Computed values

Compound	Symmetry	Case	Method	Remark	Result	lab value
beta-cristobalite silicon(IV) oxide	I-42d, No. 122	+1.2% equibiaxial strain in (100)	r²SCAN	-	computed band gap 6.40 eV	unstrained SiO2 (quartz, P3121): band gap 9.0 eV (approximate)
MoV2O8	Cmm2, No. 35	-1.5% uniaxial deformation along [100]	r²SCAN	-	hole effective mass (harmonic mean over directions) 1.980 m₀; strain energy 2.107 meV/atom; σ_uniaxial (tensile > 0) -3.354 GPa	-
ZnBeCu4Ge2Se6Te2	Pm, No. 6	-1.6% equibiaxial strain in (001)	HSE06	-	computed smallest direct gap 0.530 eV	-
TeO3 (tellurium(VI) oxide)	Ama2, No. 40	-	LMBJ	-	electron effective mass 0.84 m₀	-
CaPS3	R-3, No. 148	+1.5% uniaxial deformation along [1-100]	r2SCAN+D3(BJ)	-	strain energy 0.971 meV/atom; σ_uniaxial (tensile > 0) 0.943 GPa	-
GePBr	P63mc	at 1 GPa	r2SCAN+D3(BJ)	-	lowest zone-centre optic mode frequency (negative when imaginary) -74.50 1/cm	-
C20H12N4NiS8	P-1, No. 2	P = 2 GPa	rVV10	-	lattice constant a 5.611 Å; length of lattice vector b 7.303 Å; lattice parameter c 12.95 Å; volumetric mass density 2.041 g/cc; average nearest-neighbor distance 1.307 Å; shortest C nearest-neighbour distance 1.091 Å	-
WNa2Br6	Fm-3m, No. 225	-	r²SCAN	-	volumetric mass density 4.404 g/cc; average nearest-neighbor distance 2.759 Å; lattice constant a 10.23 Å; ⟨d⟩ from the Na site to its 12 NNs 3.616 Å	-
Po	P3221	-	HSE06	-	lowest zone-centre optic mode frequency (negative when imaginary) 61.52 1/cm	-
Sn2PdBa	Cmcm, No. 63	-	HSE06	-	average DOS within approximately ±0.2 eV of the Fermi level 0.416 states/eV per atom	-
Y3Mn4Ge4	Immm	-	vdW-DF2	doubtful: it includes the strain energy of another functional's geometry	formation energy from the elements -0.34 eV atom⁻¹	-
Hg2Cd4S3Se3	P3m1	-0.8% biaxial strain in the (0001) plane	B3LYP	-	computed smallest direct gap 1.245 eV	-
In2NP	P3m1, No. 156	12% unlike-species pairs, P3m1 ordering	vdW-DF3-opt2	doubtful: it includes the strain energy of another functional's geometry	relative energy taking the P3m1 atomic ordering with 25% unlike-species pairs as zero -8.713 meV/atom	-
In5C3P	P63mc, No. 186	-	GGA-PBEsol	-	volume per atom 18.4 Å³/atom	-
TbPtAs	F-43m	-	GGA-PBEsol	-	average DOS within approximately ±0.2 eV of the Fermi level 2.568 states/eV per atom; avg. Fermi velocity v_F 0.355 10⁵ m/s; spin polarization ratio near the Fermi energy -98.37 %; maximum local spin moment 5.827 μB	-
C4N5S3	P-1, No. 2	-1% uniaxial deformation along [010]	rVV10	-	volume per atom 13.5 Å³/atom	unstrained C4N5S3 (P-1): volume 14.26 Å³/atom (293 K, diffraction)